Calculated properties

We ran HSE06 on Ti4Ru5Sn in P4/mmm, no. 123 (remark: doubtful: it includes the strain energy of another functional's geometry) and found that its heat of formation is -0.89 eV atom⁻¹.
We ran PET-MAD-S 1.6 (machine-learned potential) on ordered Sr0.5Ca0.5CrO4 in I-4m2, no. 119 and found that its mean atomic volume is 14.5 Å3/atom.
When Fe2Zr3Si4 in C2/m, no. 12 is calculated with r2SCAN, the heat of formation is -0.69 eV atom⁻¹.
We ran PBEsol on a Ru_i^{×} center in hexagonal perovskite Ba3LaRu2O9 (cell size N_atoms = 30) and found that its N(E) within ~0.4 eV of EF is 0.443 states/eV per atom, its spin polarization near the Fermi level is -37.29 %, its net μ_spin per cell is 5.977 Bohr magnetons and its maximum atom-resolved spin moment is 0.793 Bohr magnetons.
We ran AM05 on Hf substituting for Ti in Ti2TaCo3 in P4/mmm (1 in 8) (remark: doubtful) and found that its net μ_spin per cell is 0.006 Bohr magnetons and its maximum atom-resolved spin moment is 0.002 Bohr magnetons.
We ran PBEsol on a (001) film of Pd3AuSn (about 9 Å thick (on the ordered crystal's own axes)) and found that its workfunction is 5.00 eV.
We ran PBEsol on a Sr2Rh(311) slab in Fm-3m, no. 225 (10.9 Å thick) (remark: doubtful: the cells may differ in a second way, such as a distortion that only some of them made, so their differences needn't come from the stated change) and found that its workfunction is 2.47 eV.
We ran PBEsol on Fe2AlB2 MAB phase and found that its calculated band gap is 0.00 eV. When it is measured, the band gap is 0 eV (metallic, no gap).
When a Zr3NO(0001) slab in R-3, no. 148 (15.6 Å thick) is calculated with SOGGA, the workfunction is 4.06 eV.
We ran r2SCAN on InGaSbBi in I212121, no. 24 and found that its heat of formation is -0.13 eV atom⁻¹.
We ran HSE06 on Nb2Zr2B3 in C2/m, no. 12 and found that its K0 is 171 GPa.
We ran MACE-MPA-0 (machine-learned potential) on scheelite lutetium niobate and found that its heat of formation is -3.29 eV atom⁻¹.
When an Al_Co center in Heusler Co2MnGa in Fm-3m, no. 225 (1-in-16 replacement) is calculated with PBEsol, the N(E) within ~0.4 eV of EF is 0.641 states/eV per atom, the spin polarization near the Fermi level is 53.75 %, the net μ_spin per cell is 32.4 Bohr magnetons and the maximum atom-resolved spin moment is 2.690 Bohr magnetons.
We ran r2SCAN+D3(BJ) on Lu substituting for Ba (6-fold site) in palmierite-type Ba3Nb2O8 in R-3m (1 in 12) and found that its calculated largest eigenvalue gap in the neighborhood of the Fermi level is 4.742 eV and its calculated ε(lowest unoccupied) − ε(highest occupied) is 0.000 eV.
When a Pb_Al center (14-fold site) in PtNi2Al3 in P4/mmm, no. 123 (1-in-12 replacement) is calculated with HSE06 (remark: doubtful: it includes the strain energy of another functional's geometry), the substitutional energy is 2.53 eV.
When a GdLuO3(001) slab in Pnma, no. 62 (8.4 Å thick) is calculated with PBEsol, the magnetization M is 1.40 Bohr magnetons per atom.
When Sc3Hf3Ti2N8 in R-3m is calculated with SevenNet-0 (machine-learned potential), the VRH shear modulus G is 109.6 GPa, the VRH-averaged elastic modulus E is 287.2 GPa, the elastic stiffness constant C11 is 396.0 GPa, the elastic stiffness constant C12 is 175.5 GPa, the elastic stiffness constant C13 is 192.4 GPa and the elastic stiffness constant C33 is 364.7 GPa.
When CoPd5 in Cmmm, no. 65 is calculated with PBEsol, the mean atomic volume is 14.0 Å3/atom.
We ran PBEsol+DMFT on neutral antisite vanadium on the tantalum sublattice (site 1 of 3) in Ta4NbVN6 in P-6, no. 174 (cell size N_atoms = 36) and found that its max. long-lived d moment (PM state) is 0.145 Bohr magnetons and its instantaneous d-shell moment (maximum over sites) is 1.724 Bohr magnetons.
When Nb2IrSi2 in P4/mbm, no. 127 is calculated with PBEsol, the calculated band gap is 0.00 eV.
We ran r2SCAN+SOC on a Ru_Ti^{×} center (site 3 of 3) in Ti3Ta2NbRu6 in I4mm, no. 107 (relative to the pure elements, supercell of 24 atoms) (remark: doubtful: it includes the strain energy of another functional's geometry) and found that its energy of formation is 1.68 eV.
We ran r2SCAN on O substituting for F in RbScHgF6 in P312 (2.78% O) and found that its net μ_spin per cell is 1 Bohr magnetons and its maximum atom-resolved spin moment is 0.883 Bohr magnetons.
We ran WC on an ordered Zr0.5Ti0.5Si2(010) slab in P-1, no. 2 (10.0 Å thick) and found that its workfunction is 3.66 eV.
We ran N12 on an Ag_Rh center in NbRh in P4/mmm, no. 123 (1-in-16 replacement) (remark: doubtful: it includes the strain energy of another functional's geometry) and found that its substitutional energy is 1.42 eV.